Simulation summary

Formula & Space group & System & experiment & Theory & Calculated bandgap energy [eV] \\
\hline
RuV$_{3}$ & No. 71 & - & - & HSEsol+SOC & 0.00 \\
PtBi$_{3}$In$_{6}$ & No. 8 & - & - & PBEsol & 0.00 \\
SnHf$_{3}$O$_{8}$ & No. 215 & - & - & revTPSS & 3.84 \\
SrAuSi & P63/mmc & - & - & TM & 0.00 \\
BaPbF4 & P4/mmm & - & - & DD-r2SCANH & 7.21 \\
Al$_{2}$CuCo & No. 67 & - & - & HSE06 & 0.00 \\
ordered AlP$_{0.5}$Sb$_{0.5}$ & No. 160 & pressurized to 2 GPa & - & HSE06 & 0.90 \\
InSbS$_{3}$ & No. 12 & (100) in-plane biaxial strain of +1%, no out-of-plane cell relaxation & - & DD-RSH-CAM & 1.81 \\
PdTaGe & No. 186 & - & - & MVS & 0.00 \\
Bi$_{3}$GaIn$_{2}$Cd$_{3}$S$_{3}$ & No. 8 & - & - & PBEsol & 0.00 \\
HgCd$_{2}$MgTe$_{4}$ & No. 111 & pressurized to 1 GPa & - & HSE06 & 1.50 \\
Ga$_{2}$ZnSiN$_{4}$ & No. 121 & constrained to the ZnGa$_{2}$GeN$_{4}$ lattice & - & HSE06 & 3.55 \\
CrZnF$_{6}$ & No. 148 & -1.2% [0001] uniaxial strain & - & r2SCAN & 0.67 \\
Ga$_{2}$Li$_{2}$S$_{3}$Se & No. 160 & - & - & HSE06+D3(BJ) & 0.00 \\
CuLa$_{2}$LiO$_{2}$Se$_{2}$ & No. 115 & constrained to the LiLa$_{2}$CuO$_{2}$S$_{2}$ lattice & - & DD-PBE0 & 3.15 \\
Bi$_{2}$Mg$_{3}$CaN$_{6}$ & No. 1 & - & - & LDA & 0.61 \\
MgGaAlSeS2Te & P1 & - & - & HSE12 & 3.28 \\
PdTa$_{2}$Sb$_{3}$ & No. 115 & - & - & HISS & 0.00 \\
Sr3PtO4 & I4/mmm & - & - & HSE06 & 3.23 \\
ordered Cd$_{0.5}$Zn$_{0.5}$Te & No. 25 & -1% biaxial strain parallel to (001) & - & RS-DDH & 1.70 \\
KRbSSe & No. 156 & - & - & PBEsol & 0.92 \\
Sn$_{2}$SrTe$_{3}$ & No. 164 & - & - & HSE06 & 1.07 \\
Zr2Sn & I4/mmm & on the lattice of Ta2Sn & - & HSE06 & 0.00 \\
ordered Mg$_{0.25}$Zn$_{0.75}$S & No. 115 & constrained to the MgCd$_{3}$S$_{4}$ lattice & Mg0.25Zn0.75S (alloy, P63mc): band gap 3.95 eV (film, 300 K, optical transmission) & r2SCAN & 2.10 \\